First-principles data

PBEsol run on tetragonal BaMg2Pb2 [P4/nmm, #129] finished: unit cell dimension a = 4.934 Å, length of lattice vector c = 12.22 Å, ρ_calc = 6.699 g/cm3, ⟨dNN⟩ = 3.065 Å, shortest interatomic distance = 2.817 Å; vs experiment: a = 5, c = 12.11 Å (diffraction), density 6.5 g/cm³ (CaBe2Ge2 type, measured density)
r²SCAN run on sulvanite Cu3NbSe4 [P-43m, #215], Mo_Nb defect, substituted fraction x = 1/4 finished: unit cell dimension a = 5.657 Å, average distance from the impurity site to the 4 nearest atoms = 2.417 Å, ΔV/V (per-atom volumes) = -0.421 %
PBE run on rhombohedral NaLiNb2O6 [R3, #146], Ti_Nb defect (site 1 of 2), with 25% titanium finished: unit cell dimension a = 5.394 Å, length of lattice vector c = 13.92 Å, average distance from the impurity site to the 3 nearest atoms = 1.875 Å, ΔV/V (per-atom volumes) = -0.543 %
r²SCAN run on tetragonal Sr2ZrTiO6 [I4/m, #87], Ca_Sr defect, substituted fraction x = 1/8 finished: unit cell dimension a = 5.633 Å, length of lattice vector c = 8.105 Å, average distance from the impurity site to the 12 nearest atoms = 2.818 Å, ΔV/V (per-atom volumes) = -0.717 %
PBE run on TaNbSe2Te2, two-dimensional structure finished: unit cell dimension a = 3.546 Å, unit-cell parameter b = 6.196 Å, ⟨dNN⟩ = 2.665 Å, out-of-plane distance between the outermost atoms = 3.863 Å, average distance from Se to its 3 nearest neighbors = 2.601 Å
PBEsol run on triclinic CdHg5Te6 [P1, #1], Ag_Hg defect (site 2 of 5), substituted fraction x = 1/10 finished: unit cell dimension a = 4.472 Å, unit-cell parameter b = 7.794 Å, length of lattice vector c = 11.11 Å, average distance from the impurity site to the 4 nearest atoms = 2.801 Å, ΔV/V (per-atom volumes) = -1.635 %
PBE+D3(BJ) run on MoSSe [P-3m1], P substituting for Se, 1 in 8 finished: unit cell dimension a = 3.217 Å, length of lattice vector c = 12.16 Å, average distance from the impurity site to the 3 nearest atoms = 2.422 Å, ΔV/V (per-atom volumes) = -1.652 %
r²SCAN run on rhombohedral Hf5Zr2N7 [R-3m, #166], C_N defect (site 4 of 4), with 4.76% carbon finished: unit cell dimension a = 3.206 Å, length of lattice vector c = 55.21 Å, average distance from the impurity site to the 6 nearest atoms = 2.255 Å, ΔV/V (per-atom volumes) = 0.390 %
PBEsol run on rhombohedral Hf2CO [R-3m, #166], N_C defect, with 25% nitrogen finished: unit cell dimension a = 3.214 Å, length of lattice vector c = 15.77 Å, average distance from the impurity site to the 6 nearest atoms = 2.222 Å, ΔV/V (per-atom volumes) = -1.067 %
PBEsol run on tetragonal K3ZnH5 [I4/mcm, #140], Cs_K defect (10-fold site), substituted fraction x = 1/12 finished: unit cell dimension a = 7.414 Å, length of lattice vector c = 11.09 Å, average distance from the impurity site to the 10 nearest atoms = 3.072 Å, ΔV/V (per-atom volumes) = 2.741 %
PBE run on trigonal MgCd [P3m1, #156], Li_Mg defect (site 2 of 3), with 8.33% lithium finished: unit cell dimension a = 3.243 Å, length of lattice vector c = 14.61 Å, average distance from the impurity site to the 12 nearest atoms = 3.148 Å, ΔV/V (per-atom volumes) = -0.921 %
PBEsol run on InGa6AlN8 [Pm], C substituting for N (site 6 of 8), 12.5% C finished: unit cell dimension a = 5.290 Å, unit-cell parameter b = 3.193 Å, length of lattice vector c = 11.30 Å, average distance from the impurity site to the 4 nearest atoms = 1.994 Å, ΔV/V (per-atom volumes) = 1.755 %
PBE+D3(BJ) run on trigonal Nb2Mo2SSe7 [P3m1, #156], P_Se defect (site 5 of 7), substituted fraction x = 1/21 finished: unit cell dimension a = 3.337 Å, length of lattice vector c = 24.79 Å, average distance from the impurity site to the 3 nearest atoms = 2.414 Å, ΔV/V (per-atom volumes) = -0.992 %
PBEsol run on cubic Ti2VPt [Fm-3m, #225], Zn_Pt defect, substituted fraction x = 1/8 finished: unit cell dimension a = 6.169 Å, average distance from the impurity site to the 8 nearest atoms = 2.650 Å, ΔV/V (per-atom volumes) = 0.262 %
PBE run on tetragonal LiInO2, Zn_In defect, substituted fraction x = 1/8 finished: unit cell dimension a = 4.356 Å, length of lattice vector c = 9.424 Å, average distance from the impurity site to the 6 nearest atoms = 2.111 Å, ΔV/V (per-atom volumes) = -1.837 %
PBEsol run on tetragonal WGeSi [I4mm, #107], Sb_Ge defect, substituted fraction x = 1/9 finished: unit cell dimension a = 3.273 Å, length of lattice vector c = 8.092 Å, average distance from the impurity site to the 10 nearest atoms = 2.732 Å, ΔV/V (per-atom volumes) = 1.945 %
PBE+D3(BJ) run on orthorhombic W3VS8 [Pmm2, #25] finished: unit cell dimension a = 3.152 Å, unit-cell parameter b = 11.93 Å, length of lattice vector c = 5.464 Å
r2SCAN+D3(BJ) run on trigonal ZrSnSe4 [P-3m1, #164] finished: unit cell dimension a = 3.809 Å, length of lattice vector c = 12.37 Å
PBEsol run on orthorhombic CaPbTi2O6 [Pmm2, #25] finished: unit cell dimension a = 3.758 Å, unit-cell parameter b = 7.596 Å, ρ_calc = 5.773 g/cm3, ⟨dNN⟩ = 1.964 Å, average distance from Ti to its 5 nearest neighbors = 1.911 Å
PBE run on trigonal SrMg2As2 [P-3m1, #164], In_Mg defect, (0001) biaxial strain ε∥ = -3% (ordered-cell indexing), 16.7% In finished: unit cell dimension a = 4.311 Å, length of lattice vector c = 7.633 Å, average distance from the impurity site to the 4 nearest atoms = 2.742 Å, ΔV/V (per-atom volumes) = 0.817 %
r²SCAN run on trigonal InGaAs2 [P3m1, #156], Ge_In defect (site 1 of 2), substituted fraction x = 1/8 finished: unit cell dimension a = 4.148 Å, length of lattice vector c = 13.65 Å, average distance from the impurity site to the 4 nearest atoms = 2.502 Å, ΔV/V (per-atom volumes) = -0.662 %
PBEsol run on ferroelectric LiNbO3 finished: unit cell dimension a = 5.127 Å, length of lattice vector c = 13.81 Å, ρ_calc = 4.684 g/cm3, ⟨dNN⟩ = 1.915 Å, shortest interatomic distance = 1.882 Å; vs experiment: a = 5.148, c = 13.863 Å (hexagonal axes), density 4.64 g/cm³ (298 K)
PBEsol run on TaNbC2 [R-3m], N substituting for C, 1 in 14 finished: unit cell dimension a = 3.141 Å, length of lattice vector c = 15.40 Å, average distance from the impurity site to the 6 nearest atoms = 2.270 Å, ΔV/V (per-atom volumes) = -0.203 %
PBEsol run on MgCdZnS3 [P3m1], Te substituting for S (next to 3 Cd and 3 Zn), 1 in 12 finished: unit cell dimension a = 3.717 Å, length of lattice vector c = 9.148 Å, average distance from the impurity site to the 6 nearest atoms = 2.763 Å, ΔV/V (per-atom volumes) = 3.652 %